DFT results

Task: estimate the PBEsol+SOC result for GaAl2 (space group P-3m1) (+1.5% uniaxial strain along [0001]).
Answer: N(E) within ~0.2 eV of EF 0.389 states/eV per atom and average vF 14.48 10⁵ m/s

Task: estimate the WC result for L11 NiCu (remark: doubtful).
Answer: N(E) within ~0.2 eV of EF 0.924 states/eV per atom

In the lab, unstrained SnO2 (P42/mnm) shows a volume of 11.92 Å³/atom (diffraction).
Q: What does PET-OMat-S (machine-learned potential) give for SnO2 (space group I4/m) (-0.8% uniaxial strain along [001])?
A: The V/N is 16 Å^3/atom.

Task: estimate the DFT (PBE) result for tetragonal intermetallic Mn2FeNi (space group P4/mmm) (ε_biax = +0.5% in the (100) plane) (remark: doubtful).
Answer: V/N 11 Å^3/atom

Q: What does DFT (PBE) give for trigonal hafnium tin selenide HfSn2Se6 (space group P-3m1)?
A: The calculated lowest direct bandgap is 0.851 eV.

Q: What does DFT-LDA give for tetragonal barium zirconium titanium oxide Ba2ZrTiO6 (space group P4/mmm) (remark: doubtful)?
A: The direction-averaged hole mass mh (harmonic mean) is 1.266 m_e.

Q: What does DFT (PBEsol) give for tetragonal cesium zinc chloride Cs3ZnCl5 (space group I4/mcm) (under uniaxial strain of -1.5% in the [110] direction) (remark: doubtful)?
A: The direction-averaged hole mass mh (harmonic mean) is 2.063 m_e.

Experimentally, GaSb (F-43m) has a highest zone-centre phonon of 226 cm⁻¹ (by Raman scattering, on a bulk sample).
Task: estimate the PET-OMAD-S (machine-learned potential) result for cubic gallium antimonide GaSb (space group Pa-3) (remark: without LO-TO splitting).
Answer: highest phonon wavenumber at q = 0 (without LO–TO splitting) 199 cm-1

Q: What does DFT (PBE) give for trigonal gallium aluminum arsenide Ga5AlAs6 (space group P3m1) (under uniaxial strain of -0.8% in the [1-100] direction)?
A: The mean lateral strain ε_lat is 0.187 %.

Task: estimate the vdW-DF-cx result for rhombohedral hafnium tantalum carbide HfTaC2 (space group R-3m) (remark: without LO-TO splitting).
Answer: highest phonon wavenumber at q = 0 (without LO–TO splitting) 713 cm-1

Q: What does DFT (PBE) give for rhombohedral hafnium titanium chromium nitride HfTi2Cr2N5 (space group R3m)?
A: The V/N is 10 Å^3/atom.

Q: What does DFT (PBE) give for rhombohedral Fe2OS (space group R3m)?
A: The net magnetic moment μ is 0.0 Bohr magnetons per atom.

As measured, unstrained Rb2PdC2 (P-3m1) has a volume of 26.30 Å³/atom (diffraction).
Task: estimate the DFT (PBE) result for trigonal rubidium palladium carbide Rb2PdC2 (space group P-3m1) (ε_biax = +1.5% in the (0001) plane).
Answer: V/N 28 Å^3/atom

Q: What does WC give for cubic perovskite SrNbO3 (space group Pm-3m) (under uniaxial strain of -0.5% in the [110] direction)?
A: The N(E) within ~0.2 eV of EF is 0.248 states/eV per atom.

Q: What does r2SCAN meta-GGA give for tetragonal lead zirconium tin oxide Pb2ZrSnO6 (space group P4/mmm) (pressure: 8 GPa)?
A: The V/N is 13 Å^3/atom.

Task: estimate the MACE-MPA-0 (machine-learned potential) result for HgSO4 (space group F-43m) (remark: without LO-TO splitting).
Answer: highest phonon wavenumber at q = 0 (without LO–TO splitting) 1044 cm-1

Task: estimate the HSEsol result for cubic zirconium nickel antimonide Zr3Ni3Sb4 (space group I-43d) (pressure: 2.5 GPa) (remark: doubtful: the step to a band edge, which was taken from another method's bands, may not hold here).
Answer: calculated lowest direct bandgap 0.963 eV

Q: What does PET-OMat-S (machine-learned potential) give for MnFeCo3Pt3 (space group P4mm)?
A: The lowest optical-branch frequency at the BZ center (negative for an imaginary mode) is 91.05 cm-1.

Task: estimate the DFT-LDA result for a sheet of chromium bromide CrBr3.
Answer: net magnetic moment μ 0.8 Bohr magnetons per atom

Task: estimate the DFT (PBEsol) result for TiCrCSi (space group R3m) (-4.5% uniaxial strain along [0001], other dimensions held).
Answer: N(E) within ~0.2 eV of EF 0.855 states/eV per atom, average vF 2.354 10⁵ m/s, E(ε) − E(0) 25.77 meV per atom and longitudinal stress in uniaxial tension (+) or compression (−) -16.19 GPa

Task: estimate the DFT-LDA result for cubic intermetallic HfAg3 (space group Pm-3m).
Answer: formation enthalpy 0.2 eV atom⁻¹

Task: estimate the DFT (PBE) result for cubic intermetallic Ag2NiSn (space group Fm-3m) (pressure: 12 GPa).
Answer: N(E) within ~0.2 eV of EF 0.428 states/eV per atom and average vF 7.623 10⁵ m/s

Q: What does DFT (PBEsol) give for orthorhombic hafnium titanium silicide HfTi3Si4 (space group Pmmm)?
A: The formation enthalpy is -0.6 eV atom⁻¹.

In experiments on unstrained PbVO3 (P4mm), the volume is 13.49 Å³/atom (293 K, diffraction).
Task: estimate the CHGNet 0.3.0 (machine-learned potential) result for tetragonal PbVO3 (ε_biax = +1.5% in the (001) plane) (remark: doubtful: it relaxed to a cell whose proportions differ from the given one's by over 8%).
Answer: V/N 15 Å^3/atom